Calculated properties

- Pb2SeTe (P3m1): evGW0@r2SCAN calculated electronic band gap 1.48 eV; vs measured: PbSe0.5Te0.5 (alloy, Fm-3m): band gap = 0.3 eV (300 K, optical gap)
- MnPt3Ni4 (P4/mmm), -0.5% biaxial strain in the (001) plane: PBEsol (remark: not the ground state) ΔE vs. the undeformed cell 0.451 meV atom⁻¹, mean in-plane normal stress in the tension-positive convention -1.149 GPa
- C6H6IP (P2_1/m): HSE06+D3 cell parameter a 7.167 Å, unit-cell edge length b 7.042 Å, lattice constant c 7.833 Å, calculated density 1.987 g/cm^3, avg. NN distance rNN 1.247 Å, angle β between the conventional lattice vectors a and c 93.99 deg
- Ir3AgCu4 (Cm), +0.5% biaxial strain in the (001) plane: GAM D(E) averaged from about 0.2 eV below to about 0.2 eV above EF 1.092 states/eV per atom